First-principles data

* ZnTe (space group F-43m), +1% biaxial strain in the (111) plane: DFT (PBEsol) cell parameter a 6.094 Å, volumetric mass density 5.665 g cm⁻³, average nearest-neighbor distance 2.630 Å, shortest Zn–neighbor distance in the first coordination shell 2.630 Å, distance from Zn to its farthest first-shell neighbor 2.642 Å, lattice strain perpendicular to the (111) planes -0.560 %; vs observed: unstrained ZnTe (cubic, F-43m): a = 6.104 Å (300 K), density 5.67 g/cm³ (single crystal)
* sphalerite (ZnS), -1% axial strain in the [111] direction: Stillinger-Weber (force field) cell volume per atom 20 Å3/atom; vs observed: unstrained ZnS (F-43m): volume 19.09 Å³/atom (diffraction)
* InScAl2N4 (space group R-3m): PET-OMAD-S (machine-learned potential) isotropic shear modulus μ (Hill approximation) 140.5 GPa, Young's modulus (Voigt–Reuss–Hill average) 346.0 GPa, elastic constant C11 432.6 GPa, elastic constant C12 143.5 GPa, elastic constant C13 78.27 GPa, elastic constant C33 465.2 GPa
* trigonal TaVGe (space group P3m1, No. 156): r2SCAN meta-GGA formation energy per atom 0.1 eV atom⁻¹
* tetragonal YInN2 (space group P-4m2, No. 115): DFT-LDA CBM effective mass 0.22 m_e
* orthorhombic SrSi (space group Cmcm, No. 63), fixed CaSi cell: DFT (PBEsol) (remark: doubtful) mean carrier speed at the Fermi energy 3.403 10⁵ m/s
* tetragonal SnSi3 (space group P-4m2, No. 115), -1.6% axial strain in the [100] direction: DFT (PBEsol) isotropic shear modulus μ (Hill approximation) 47.01 GPa, Young's modulus (Voigt–Reuss–Hill average) 117.7 GPa, total energy per atom referenced to zero strain 2.414 meV/atom, longitudinal stress in uniaxial tension (+) or compression (−) -2.139 GPa, ν_H 0.252, polycrystalline P-wave velocity 6.219 km/s
* rhombohedral VZrC2 (space group R-3m, No. 166): DFT (PBEsol) in-plane ρλ product 13.06 10⁻¹⁶ Ω m², ρλ along the c-axis 8.752 10⁻¹⁶ Ω m²
* B1 ScAs, -2% biaxial strain parallel to (001): DFT (PBE) cell volume per atom 20 Å3/atom; vs observed: unstrained ScAs (Fm-3m): volume 20.39 Å³/atom (diffraction)
* scheelite-type SrMoO4: DFT (PBEsol) computed smallest valence-to-conduction band gap at the same k-point 3.694 eV
* rock salt PbS: DFT (PBE) polycrystalline P-wave velocity 3.567 km/s, polycrystalline shear wave velocity 2.032 km/s, θ_D^el 224.1 K; vs observed: longitudinal speed of sound 3.65 km/s (from the elastic moduli and density), transverse speed of sound 1910 m/s (NaCl type), Debye temperature 228 K
* Sc2GaN3 (space group I4/mmm): DFT (PBEsol) cell volume per atom 11 Å3/atom
* OsSi (space group Pm-3m): revPBE cell volume per atom 13 Å3/atom; vs observed: OsSi (P213): volume 13.22 Å³/atom (diffraction)
* cubic HfAu2Al (space group Fm-3m, No. 225): DFT (PBEsol) volumetric mass density 14.29 g cm⁻³, average nearest-neighbor distance 2.828 Å, cell parameter a 6.532 Å, mean bond length between the Al site and its 8 nearest neighbours 2.828 Å; vs observed: a = 6.55 Å (Cu2AlMn type, from two-phase alloy of this nominal composition, X-ray powder diffraction)
* smithsonite (ZnCO3) (space group R-3c, No. 167): DFT (PBEsol) formation energy per atom -1.5 eV atom⁻¹; vs observed: formation enthalpy -812.78 kJ/mol (298.15 K)
* cubic Mg2Si (space group Fm-3m, No. 225), +3% axial strain in the [111] direction: DFT (PBEsol) isotropic shear modulus μ (Hill approximation) 44.55 GPa, Young's modulus (Voigt–Reuss–Hill average) 103.8 GPa, total energy per atom referenced to zero strain 6.049 meV/atom, longitudinal stress in uniaxial tension (+) or compression (−) 2.989 GPa, ν_H 0.165, polycrystalline P-wave velocity 7.498 km/s; vs observed: unstrained Mg2Si (Fm-3m): shear modulus 47.6 GPa (Voigt average from measured stiffnesses), Young's modulus 110 GPa (resonant ultrasound), Poisson's ratio 0.18